First-principles data

HSE06 gives tetragonal LuAlO₃ (lutetium orthoaluminate) (#88) a volume of 11.3 A^3/atom.
HSE06 predicts that Ba2CdWO6 (I4/m) has a volume of 14.6 A^3/atom.
r2SCAN gives tetragonal Pt₂MnHf (#139) a volume of 16.3 A^3/atom.
r2SCAN gives orthorhombic TiCs₂Cl₄ (#63) a volume of 32.6 A^3/atom.
r2SCAN+rVV10 gives Sc2BPS6 (P-3) a volume of 20.1 A^3/atom.
r2SCAN+U gives monoclinic OsMn₂Na₃O₆ (#12) a volume of 11.3 A^3/atom.
r2SCAN+U+rVV10 gives rhombohedral Mo₂Cs₃Br₃Cl₆ (#160) a volume of 30.6 A^3/atom.
r2SCAN+D4 gives triclinic PtTeCl (#2) (spin polarization neglected) a volume of 25.3 A^3/atom.
In the lab, BaGe2S5 (Fd-3m) shows a volume of 25.84 Å³/atom (diffraction). r2SCAN+rVV10 predicts that BaGe2S5 (C2) has a volume of 24.8 A^3/atom.
r2SCAN predicts that VWCN (Pmm2) has a volume of 9.5 A^3/atom.
r2SCAN gives MgNiCo3O8 (R-3m) a volume of 10.1 A^3/atom.
BEEF-vdW gives C14 Mn₂Zr (#194) a volume of 14.8 A^3/atom.
r2SCAN+rVV10 gives Td-tungsten(IV) telluride a volume of 26.3 A^3/atom.
Measurements on MgS (Fm-3m) find a volume of 17.61 Å³/atom (diffraction). PBE predicts that B4 magnesium monosulfide has a volume of 23.1 A^3/atom.
r2SCAN+U predicts that Pb2MnWO6 (Fm-3m) has a volume of 13.3 A^3/atom.
r2SCAN+U gives monoclinic VAgF₇ (#11) a volume of 15.2 A^3/atom.
r2SCAN+U predicts that rhombohedral ReMnBa₂O₆ (#166) has a volume of 13.9 A^3/atom.
Measurements on HgCr2O4 (Fd-3m) find a volume of 11.53 Å³/atom (293 K, diffraction). PBEsol predicts that spinel mercury chromite has a volume of 11.5 A^3/atom.
r2SCAN gives cubic Ru₂LiSi (#225) a volume of 12.0 A^3/atom.
r2SCAN+U predicts that CdNiF4 (P2/c) has a volume of 12.8 A^3/atom.
Experiment gives BaSe3 (P-421m) a volume of 28.15 Å³/atom (diffraction). HSE06 predicts that BaSe3 (P-421m) has a volume of 28.8 A^3/atom.
r2SCAN0 gives elpasolite Cs2NaScF6 (Fm-3m) a volume of 17.0 A^3/atom.
r2SCAN gives orthorhombic NiUSi (#62) (spin polarization neglected) a volume of 16.1 A^3/atom.
r2SCAN predicts that ThMn4As4 (P2/m) has a volume of 23.6 A^3/atom.